Computed values

monoclinic FeCoB2 in P21/m, monoclinic, biaxially strained by +2.4% in the (010) plane | DFT (r2SCAN) (remark: doubtful) | net magnetic moment 0.00 μB/atom
tetragonal LaOCl, biaxially strained by +4.5% in the (100) plane | GW (G0W0 from PBEsol) | calculated band gap 7.23 eV
monoclinic Ta3NbCr2N6 in Pm, monoclinic, AFM stacking of FM (001) layers | DFT (r2SCAN) | density of states within about 0.4 eV of the Fermi level 0.357 states/eV per atom | largest spin moment on one atom 2.188 μB
trigonal YAl2Si2 in P-3m1, trigonal | SCAN | volume 19.9 Å³/atom; vs measured: volume = 20.06 Å³/atom (diffraction)
cubic TiNbRuAl in F-43m, cubic, P = 2.5 GPa | DFT (PBEsol) | density of states within about 0.2 eV of the Fermi level 1.260 states/eV per atom | mean Fermi velocity 2.541 10⁵ m/s
cubic Mg4TeO7 in F-43m, cubic, biaxially strained by -3.6% in the (001) plane | PET-OMat-S (machine-learned potential) | energy relative to the unstrained cell 13.02 meV/atom | mean in-plane stress, positive in tension -4.447 GPa
hexagonal MnCoGe, biaxially strained by +2.4% in the (0001) plane | SevenNet-l3i5 (machine-learned potential) | energy relative to the unstrained cell 14.25 meV/atom | mean in-plane stress, positive in tension 7.128 GPa
orthorhombic CaMgF4 in Cmc21, orthorhombic | HSE06@PBE | calculated smallest direct gap 8.902 eV
cubic Sr2TiSnO6 in Fm-3m, cubic, biaxially strained by +2% in the (001) plane | DFT (PBEsol) | mean electron effective mass 2.40 m_e
B2Al4PAs5 in Cm | MACE-MPA-0 (machine-learned potential) | lowest optical phonon at the zone centre (negative if imaginary) 76.29 cm⁻¹
cubic Al in Fm-3m, cubic | PBE+D3(BJ) | bulk modulus 88 GPa; vs measured: bulk modulus = 75 GPa (293 K)
monoclinic Li3Mn5Ag4O12 in C2/m, monoclinic | DFT (r2SCAN) | largest spin moment on one atom 3.720 μB
BiSbIBr5, ultrathin sheet, in-plane strain: +2.25%, biaxial | HSE06@PBE (remark: doubtful) | electron affinity 4.25 eV
orthorhombic AlBSb2 in Pmma, orthorhombic, P = 6 GPa | rev-vdW-DF2 | density 5.827 g/cm³ | mean distance to the nearest neighbour 2.345 Å | shortest distance from Sb to its first shell of neighbours 2.245 Å | longest distance from Sb to its first shell of neighbours 2.341 Å | change in volume -22.36 %
Sn3GeO4 in P21 | rev-vdW-DF2 | calculated smallest direct gap 1.463 eV
monoclinic ordered NiSi0.25Ge0.75 in Pm, monoclinic | DFT (PBEsol) | formation energy -0.42 eV/atom
trigonal In3As2Sb in P3m1, trigonal | DFT (PBEsol) | bulk modulus 50 GPa
TaC in F-43m | DFT (PBEsol) | formation energy -0.05 eV/atom; vs measured: TaC (Fm-3m): formation enthalpy = -146.5 kJ/mol, or -0.7592 eV/atom (298 K)
tetragonal MgV2O4 in I41/amd, tetragonal, biaxially strained by +1% in the (001) plane | vdW-DF-cx | density of states within about 0.4 eV of the Fermi level 0.651 states/eV per atom
wurtzite SiGe in P63mc | GFN1-xTB (tight binding) | volume 23.2 Å³/atom
monoclinic Sc4GaAl3N8 in Pm, monoclinic, uniaxially strained by +2% along [100], zero transverse strain | DFT (PBEsol) (remark: doubtful) | mean electron effective mass 0.24 m_e
tetragonal PbHfO3 in P4mm, tetragonal | revPBE | calculated smallest direct gap 2.693 eV; vs measured: PbHfO3 (perovskite, Pbam): band gap = 3.4 eV (optical measurement)
orthorhombic AgAlTe2 in Amm2, orthorhombic, P = 2 GPa | PBE+D3(BJ) | longest distance from Ag to its first shell of neighbours 2.899 Å | change in volume -4.951 %
tetragonal SnCdSe2 in P4mm, tetragonal | LDA (VWN) | density of states within about 0.2 eV of the Fermi level 0.232 states/eV per atom | mean Fermi velocity 4.442 10⁵ m/s
monoclinic InGaAsP in Cm, monoclinic, biaxially strained by -3% in the (010) plane | HSE06@PBE | calculated band gap 0.85 eV
trigonal Hf2TiS3Se3 in P3m1, trigonal | PBE+D3(BJ) | formation energy -1.42 eV/atom
cubic Ba3Ni4Ga4 in I-43m, cubic | DFT (PBE) | largest spin moment on one atom 0.000 μB
monoclinic ordered NiGe0.125Si0.875 in Pm, monoclinic, uniaxial strain ∥ [100]: +4.5% | DFT (PBE) (remark: doubtful) | energy relative to the unstrained cell 6.164 meV/atom
monoclinic ordered Ta1.5Nb0.5O5 in Pm, monoclinic, P = 5 GPa | DFT (PBEsol) | mean electron effective mass 0.57 m_e
trigonal Cu9In2Sn in P-3m1, trigonal | PET-OMat-S (machine-learned potential) (remark: without LO-TO splitting) | highest zone-center phonon frequency 203 cm-1
orthorhombic ZnGa2Se4 in Ama2, orthorhombic, (001) plane strained biaxially by +1%, remaining dimensions unchanged | AM05 | calculated smallest direct gap 0.884 eV; vs measured: unstrained ZnGa2Se4 (defective stannite, I-42m): band gap = 2.44 eV (single crystal, 0 K, temperature-dependent optical absorption)
monoclinic ZnCrSi in C2, monoclinic | DFT (PBEsol) | volume 12.5 Å³/atom